DFT results

Formula & Space group & Case & Theory & Remark & Result & observed \\
\hline
Mg2Sc3Ag & P4/mmm & neutral interstitial H, periodic cell with 24 atoms & r²SCAN & - & DOS within ~0.4 eV of EF 0.879 states/eV per atom & - \\
Hf3TiBi2P2 & P3m1 & - & r²SCAN & - & DOS within ~0.4 eV of EF 0.332 states/eV per atom & - \\
PuOF & P4/nmm & - & r²SCAN & doubtful & DOS within ~0.4 eV of EF 0.719 states/eV per atom; spin polarisation near the Fermi level 100 % & - \\
LaAgIn5 & P4/mmm & neutral La-on-Ag antisite, periodic cell with 28 atoms & r²SCAN & - & DOS within ~0.4 eV of EF 0.479 states/eV per atom & - \\
Ga8As5N3 & I4/mmm & - & BLYP & - & DOS within ~0.4 eV of EF 0.418 states/eV per atom & - \\
Co2GaSn3 & Fmm2 & - & LDA & - & DOS within ~0.4 eV of EF 0.724 states/eV per atom & - \\
Ag2TcI6 & R-3 & neutral Ag vacancy defect, periodic cell with 36 atoms & HISS & - & DOS within ~0.4 eV of EF 0.629 states/eV per atom & - \\
TaMoN & P4/nmm & - & LAK & - & DOS within ~0.4 eV of EF 0.260 states/eV per atom & - \\
shandite-type Pd3Tl2S2 & - & Tl-site Sn (8-fold site), 1 in every 8 substituted & optB88-vdW & - & DOS within ~0.4 eV of EF 0.533 states/eV per atom & - \\
Mo3Ni2N & P4132 & neutral interstitial H, periodic cell with 24 atoms & r2SCAN+SOC & - & DOS within ~0.4 eV of EF 0.542 states/eV per atom & - \\
Sn2Ge5Si & P1 & - & rev-vdW-DF2 & - & DOS within ~0.4 eV of EF 0.082 states/eV per atom & - \\
BaPt2Al2 & I4/mmm & Pt-site Pd, 10% Pd-doped & r2SCAN+rVV10+SOC & - & DOS within ~0.4 eV of EF 0.442 states/eV per atom & - \\
RhGe4 & P3121 & - & r2SCAN+rVV10 & - & DOS within ~0.4 eV of EF 0.234 states/eV per atom & - \\
BaPt2CuGa4 & R-3m & - & HISS & - & DOS within ~0.4 eV of EF 0.335 states/eV per atom & - \\
YPd4P2 & C2/m & Ag substituting for Pd (site 2 of 2), 1 in 16 & GGA-PBEsol & - & DOS within ~0.4 eV of EF 0.405 states/eV per atom & - \\
MgYSn2 & I-42m & neutral Mg interstitial, periodic cell with 32 atoms & GGA-PBEsol & - & DOS within ~0.4 eV of EF 0.311 states/eV per atom & - \\
La7YCo3 & P3 & neutral Y-on-La antisite (site 3 of 3), periodic cell with 33 atoms & HSE & - & DOS within ~0.4 eV of EF 0.896 states/eV per atom & - \\
Au6Ag2Ge & Cmmm & - & optB88-vdW & doubtful: the cell's symmetry or starting geometry may have kept it from a lower structure & DOS within ~0.4 eV of EF 0.336 states/eV per atom & - \\
Ti8Sn & I4/mmm & neutral Sn-on-Ti antisite (next to 2 Sn and 10 Ti), 27-atom cell & r²SCAN & - & DOS within ~0.4 eV of EF 1.141 states/eV per atom & - \\
CoNi3Si8 & Fmmm & Si-site Sb, 1 in every 16 substituted & GGA-PBEsol & - & DOS within ~0.4 eV of EF 0.255 states/eV per atom & - \\
PtPd3Cu3 & R-3 & - & GGA-PBEsol & - & DOS within ~0.4 eV of EF 0.932 states/eV per atom; Hill-averaged shear modulus GH 57.93 GPa; Young's modulus (Voigt–Reuss–Hill average) 158.4 GPa; elastic tensor component C11 302.1 GPa; elastic tensor component C12 161.3 GPa; elastic tensor component C13 134.4 GPa & - \\
L12 Fe3Ge & - & - & LDA & - & DOS within ~0.4 eV of EF 1.104 states/eV per atom; spin polarisation near the Fermi level -52.53 %; maximum atom-resolved spin moment 2.036 Bohr magnetons & ordered moment = 2.2 μB (for Fe, by magnetisation measurements) \\
LiCu2Si & Fm-3m & Cu-site Ag, 1 in every 16 substituted & r2SCAN+rVV10 & - & DOS within ~0.4 eV of EF 0.208 states/eV per atom & - \\
CoNiAs & F-43m & - & OFR2 & - & DOS within ~0.4 eV of EF 0.728 states/eV per atom & - \\